Q: What does HSE06 give for Na2O [Pn-3m] (on the lattice of Ag2O)?
A: The calculated smallest direct gap is 2.050 eV.

Q: What does PET-OMAD-S (machine-learned potential) give for hexagonal Y2InGaO6 [P-6m2, No. 187]?
A: The volume is 13 Å³/atom.

Task: estimate the r²SCAN result for HfTaV4N6 [P3m1] (-2.4% biaxial strain in the (10-10) plane, other dimensions held).
Answer: mean distance to the nearest neighbour 2.061 Å, shortest distance from V to its first shell of neighbours 2.021 Å and longest distance from V to its first shell of neighbours 2.073 Å

Q: What does r²SCAN give for monoclinic Ni3PtSi4 [Pm, No. 6] (+2.4% axial strain along [001] at fixed cross-section)?
A: The density of states within about 0.2 eV of the Fermi level is 0.304 states/eV per atom, the energy relative to the unstrained cell is 5.776 meV/atom and the uniaxial stress, positive in tension is 5.842 GPa.

Q: What does PBEsol give for tetragonal GaAlSb2 [P-4m2, No. 115]?
A: The calculated band gap is 0.4 eV.

Task: estimate the HSE06@PBE result for matlockite-type BaFCl.
Answer: calculated band gap 6.9 eV

Task: estimate the rev-vdW-DF2 result for trigonal HgGe2SnTe5 [P3m1, No. 156].
Answer: volume 29 Å³/atom

Task: estimate the PET-OMat-S (machine-learned potential) result for NbP [I41md] (remark: without LO-TO splitting).
Answer: highest zone-center phonon frequency 367 cm-1
When it is measured, the highest zone-centre phonon is 391 cm⁻¹ (single crystal, Raman at room temperature).

Q: What does r²SCAN give for orthorhombic YAgSTe [Pmm2, No. 25]?
A: The hole mass (harmonic mean over directions) is 0.648 m_e.

Q: What does r²SCAN give for body-centered tetragonal C?
A: The elastic Debye temperature is 2070 K.
As measured, C (diamond, Fd-3m) has a Debye temperature of 1860 K (approximate value).

Q: What does PBE+D3(BJ) give for AlB6N7 [Fmm2] (at 1 GPa)?
A: The calculated smallest direct gap is 3.581 eV.

Task: estimate the PW91 result for a 2D form of Sr2CuO2I2 (remark: doubtful).
Answer: density of states within about 0.2 eV of the Fermi level 0.144 states/eV per atom

Task: estimate the PBEsol result for rhombohedral InLiH2F2 [R3m, No. 160] (pressurized to 4 GPa).
Answer: calculated band gap 1.9 eV

Task: estimate the PBEsol result for a 2D form of Sb2SeTe2 (in-plane εxx = εyy = +3.6%).
Answer: energy relative to the unstrained cell 18.48 meV/atom and mean in-plane stress, positive in tension 2.598 N/m

Q: What does vdW-DF-C09 give for rhombohedral In4GaN2As3 [R3m, No. 160]?
A: The density of states within about 0.2 eV of the Fermi level is 0.143 states/eV per atom.

Task: estimate the PBEsol result for cubic GaAlN2 [F-43m, No. 216].
Answer: formation energy -1.1 eV/atom

Task: estimate the r²SCAN result for Li2InCd [Fm-3m] (remark: doubtful).
Answer: density of states within about 0.2 eV of the Fermi level 0.270 states/eV per atom and mean Fermi velocity 12.83 10⁵ m/s

Task: estimate the HSE06@PBE result for orthorhombic K2PdAs2 [Cmcm, No. 63].
Answer: calculated band gap 1.5 eV

Q: What does PBE give for monoclinic B6AlSb7 [Cm, No. 8] (-2.4% [100] uniaxial strain)?
A: The energy relative to the unstrained cell is 5.019 meV/atom and the uniaxial stress, positive in tension is -3.307 GPa.

Q: What does PET-MAD-S 1.6 (machine-learned potential) give for Zn2SSe [P3m1]?
A: The formation energy is -0.9 eV/atom.

Task: estimate the PBE result for alpha-Rh2O3 (+1.6% biaxial strain in (0001), no Poisson relaxation).
Answer: lowest optical phonon at the zone centre (negative if imaginary) 180.5 cm⁻¹

Q: What does PBE+D3(BJ) give for hexagonal SbNbAs2Cl2 [P-6m2, No. 187]?
A: The density is 5.793 g/cm³.

Task: estimate the PBEsol result for famatinite-type Ga3AlAs4 (+3% [100] uniaxial strain).
Answer: lowest optical phonon at the zone centre (negative if imaginary) 75.13 cm⁻¹

Q: What does r²SCAN give for tetragonal CrTaO4 [I4_1md, No. 109] (+2.4% (110) biaxial strain)?
A: The largest spin moment on one atom is 2.860 μB.

Q: What does PBE give for a sheet of TiSnSe4 (+1% biaxial strain in its plane)?
A: The work function is 5.8 eV.

Q: What does r²SCAN give for tetragonal ZrCr4N5 [I4/mmm, No. 139]?
A: The net magnetic moment is 1.1 μB/atom.

Task: estimate the PBE0@PBE result for trigonal Mo2S2SeTe [P3m1, No. 156].
Answer: calculated smallest direct gap 1.776 eV

Q: What does PBE give for rhombohedral PdAu [R-3m, No. 166] (+1.5% (10-10) biaxial strain)?
A: The density of states within about 0.2 eV of the Fermi level is 0.655 states/eV per atom, the mean Fermi velocity is 5.087 10⁵ m/s, the energy relative to the unstrained cell is 4.434 meV/atom and the mean in-plane stress, positive in tension is 2.819 GPa.

Q: What does LDA give for a 2D form of As2Se3 (uniaxial strain εxx = +2.4%, x ∥ shortest lattice vector)?
A: The ionization energy is 5.4 eV.

Task: estimate the PBE+U result for orthorhombic HoCrO3.
Answer: volume 11 Å³/atom

Q: What does PBEsol give for orthorhombic Pt2SiGe [Pmc2_1, No. 26] (+1.5% [100] uniaxial strain)?
A: The density of states within about 0.2 eV of the Fermi level is 0.233 states/eV per atom.

Q: What does PBE give for rhombohedral Zn6HgTe7 [R3m, No. 160]?
A: The formation energy is -0.4 eV/atom.